Calculated properties

1. Mg5ZnO6 in No. 157, (10-10)-plane biaxial strain: +3%: r2SCAN (remark: doubtful) mh* (harmonic average over directions) 1.442 m_e
2. K6ZnS4 in No. 186, +1.5% [11-20] uniaxial strain: r2SCAN (remark: doubtful) mh* (harmonic average over directions) 1.552 m_e
3. Y6ScInN8 in No. 12: PBEsol mh* (harmonic average over directions) 0.528 m_e
4. α-AlH3, -1% [0001] uniaxial strain: PBEsol (remark: doubtful) mh* (harmonic average over directions) 1.564 m_e
5. CdGeO3 in No. 167, (0001)-plane biaxial strain: -2%: PBEsol mh* (harmonic average over directions) 1.763 m_e, strain energy Es 12.55 meV per atom, ⟨σ∥⟩ (tension positive) -9.631 GPa
6. ZnSiN2 in R-3m, +1.8% shear strain between [0001] and [11-20]: LDA (remark: doubtful) mh* (harmonic average over directions) 0.653 m_e
7. Ga5P2As2Sb in Cm, +2% biaxial strain in the (001) plane: PBEsol mh* (harmonic average over directions) 0.087 m_e, strain energy Es 6.983 meV per atom, ⟨σ∥⟩ (tension positive) 2.517 GPa
8. LuTaO4 in No. 109: PBE mh* (harmonic average over directions) 2.831 m_e
9. TiO2-II in Pbcn, -0.75% biaxial strain in the (100) plane: PBE mh* (harmonic average over directions) 2.120 m_e, strain energy Es 1.195 meV per atom, ⟨σ∥⟩ (tension positive) -2.194 GPa; vs measured: unstrained TiO2 (anatase, I41/amd): hole mass = 0.8 m_e
10. Rb2Ag2Ti2PN3 in No. 42: PBEsol mh* (harmonic average over directions) 0.986 m_e
11. YIn2BN4 in No. 139: r2SCAN mh* (harmonic average over directions) 0.233 m_e
12. cubic CsPbBr3, (001)-plane biaxial strain: +1.5%: AM05 mh* (harmonic average over directions) 0.171 m_e, ⟨σ∥⟩ (tension positive) 0.726 GPa; vs measured: unstrained CsPbBr3 (Pnma): hole mass = 0.26 m_e (angle-resolved photoelectron spectroscopy)
13. ottemannite Sn2S3, shear strain of +0.75% between the [010] and [001] directions: PBE mh* (harmonic average over directions) 0.705 m_e
14. HfSnS4 in P3m1, +2.25% shear strain between [1-100] and [11-20]: LDA mh* (harmonic average over directions) 0.652 m_e, strain energy Es 1.910 meV per atom, shear component of the stress tensor 1.255 GPa
15. ordered Si0.5Ge2.5N4 in No. 6, +1.5% (010) biaxial strain, out-of-plane dimension fixed: r2SCAN (remark: doubtful) mh* (harmonic average over directions) 3.640 m_e, strain energy Es 8.161 meV per atom
16. InGa6AlN8 in Cm, +1.5% uniaxial strain along [100]: PBEsol+D3(BJ) mh* (harmonic average over directions) 0.509 m_e